DFT results

HSE06@PBE run on orthorhombic Rb2PbO3 (space group Cmc2_1), (001) biaxial strain, ε = -1% finished: calculated direct gap E_g,dir = 2.751 eV
r2SCAN0 run on monoclinic Y2ScGaN4 (space group P2/m) finished: calculated direct gap E_g,dir = 2.577 eV
DFT (PBE) run on tetragonal Rb2FBr (space group P4/mbm), -1% uniaxial strain parallel to [100] finished: calculated direct gap E_g,dir = 3.627 eV
r2SCAN+rVV10 run on orthorhombic Mo2Se3Te (space group Imm2), (010) biaxial strain, ε = +1.5% finished: calculated direct gap E_g,dir = 0.918 eV [lab value: Mo2Se3Te (alloy, P63/mmc): optical gap 1.42 eV (1 layer, photoluminescence peak)]
DFT (PBEsol) run on orthorhombic SnSi4Ge5 (space group Imm2), (001) biaxial strain, ε = +1% finished: calculated direct gap E_g,dir = 0.220 eV
HSE06 hybrid DFT run on BiSbSe2Te, nanosheet finished: calculated direct gap E_g,dir = 1.688 eV
PBEsol0 run on cubic SrTiO3, at a pressure of 4.5 GPa finished: calculated direct gap E_g,dir = 4.352 eV [lab value: SrTiO3 (cubic perovskite, Pm-3m) at ambient pressure: smallest direct gap 3.75 eV (Γ-Γ)]
PBE0@PBE run on monoclinic GaAl3N4 (space group Pm), -1% uniaxial strain parallel to [100] finished: calculated direct gap E_g,dir = 5.374 eV [lab value: Al0.75Ga0.25N (alloy, wurtzite, P63mc): band gap 5.25 eV (film, 300 K, deep-UV photoluminescence)]
rev-vdW-DF2 run on Zn8S7Se (space group Fmm2) (remark: doubtful: the gap is so narrow that the bands may be crossed or inverted) finished: calculated direct gap E_g,dir = 0.908 eV
PBE0@PBE run on Sb2SSeTe (space group R3m), +1.5% biaxial strain in the (0001) plane, other dimensions held finished: calculated direct gap E_g,dir = 1.129 eV
PBE0 run on cubic GeTe (space group Fm-3m) (remark: doubtful: the step to a band edge, which was taken from another method's bands, may not hold here) finished: calculated direct gap E_g,dir = 0.846 eV
HSEsol run on orthorhombic HfZrTi2O8 (space group Pmmm), (001) biaxial strain, ε = -1% finished: calculated direct gap E_g,dir = 3.384 eV
GLLB-SC run on cubic Mg2GeO4 (space group Fd-3m) finished: calculated direct gap E_g,dir = 6.092 eV [lab value: Mg2GeO4 (spinel, Fd-3m): optical gap 5.1 eV (film, spectroscopic ellipsometry)]
DFT-LDA run on trigonal WMo2S6 (space group P3m1) finished: calculated direct gap E_g,dir = 1.510 eV
DFT (PBE) run on NaCl-type LiF finished: calculated direct gap E_g,dir = 8.853 eV [lab value: band gap 14.2 eV (bulk)]
HSE06 hybrid DFT run on orthorhombic Pb3ZrTi2O9 (space group Cmm2), at a pressure of 2.5 GPa finished: calculated direct gap E_g,dir = 4.263 eV